According to DFT (r2SCAN), NbSbP2O10 (space group P4mm) (+1.6% equibiaxial strain in (001)) has a volume of 11.9 Å³ per atom. At the hybrid DFT (HSE06) level, TaPd (space group P4/nmm) (+3% equibiaxial strain in (001)) shows a volume of 16.8 Å³ per atom. Experimentally, Ti3C2Si (P63/mmc) has a volume of 11.89 Å³/atom (diffraction). According to DFT-PBEsol, Ti3C2Si (space group P63/mmc) has a volume of 11.7 Å³ per atom. According to PET-OMat-S (machine-learned potential), Ag4LiI5 (space group R-3m) has a volume of 28.8 Å³ per atom. According to vdW-DF-cx, Ti2V2C3 (space group I4/mmm) has a volume of 10.6 Å³ per atom. Experiment gives unstrained Li3Tl (Fm-3m) a volume of 18.55 Å³/atom (diffraction). According to DFT (r2SCAN), Li3Tl (space group Fm-3m) (+0.5% biaxial strain in the (111) plane) has a volume of 18.5 Å³ per atom. At the PET-OMat-S (machine-learned potential) level, Sc4NiCu3 (space group P4/mmm) shows a volume of 16.8 Å³ per atom. According to DFT-PBEsol, LiSrP (space group P-6m2) (-2.4% biaxial strain in the (11-20) plane) has a volume of 21.0 Å³ per atom. According to DFT-PBEsol, Pb7Sn3 (space group C2/m) (+2% equibiaxial strain in (001)) has a volume of 29.6 Å³ per atom. In the lab, unstrained TiAu2 (I4/mmm) shows a volume of 16.74 Å³/atom (diffraction). According to DFT-PBEsol, TiAu2 (space group I4/mmm) (-2.4% equibiaxial strain in (100)) has a volume of 16.3 Å³ per atom. At the DFT (r2SCAN) level, BaYAgS2Se (space group Cmcm) shows a volume of 25.7 Å³ per atom. According to r2SCAN-L, PbSn2ZnS4 (space group Cm) has a volume of 25.5 Å³ per atom. According to DFT-PBEsol, ZrNi2Cu (space group I-4m2) has a volume of 13.0 Å³ per atom. In the lab, unstrained MgAu2F8 (P21/c) shows a volume of 14.02 Å³/atom (diffraction). According to rVV10, MgAu2F8 (space group C2/m) (-3% equibiaxial strain in (001)) has a volume of 13.5 Å³ per atom. According to DFT (r2SCAN), SrGaN (space group P4/nmm) (-1% axial strain in the [100] direction) has a volume of 18.6 Å³ per atom. According to DFT (r2SCAN), Rb2SiCl6 (space group Fm-3m) has a volume of 26.7 Å³ per atom. According to DFT-PBEsol, BaSrTa2N2O4 (space group I4mm) has a volume of 13.6 Å³ per atom. At the MACE-MPA-0 (machine-learned potential) level, Na2Pd3O4 (space group Immm) shows a volume of 12.6 Å³ per atom. At the WC level, V4GePN2 (space group P-6m2) shows a volume of 11.1 Å³ per atom. At the DFT (r2SCAN) level, In4N3Sb (space group Pmm2) shows a volume of 19.1 Å³ per atom. At the DFT (LDA) level, Cu3AgCl4 (space group I-42m) shows a volume of 19.4 Å³ per atom. According to PBEsol+D3, BaSrTe2 (space group R-3m) (+3% uniaxial strain along [11-20]) has a volume of 38.4 Å³ per atom. At the MACE-MPA-0 (machine-learned potential) level, Sr2Sb2O2S3 (space group C2/m) shows a volume of 22.6 Å³ per atom. According to HISS, Ba3SnO4 (space group I4/mmm) has a volume of 19.4 Å³ per atom.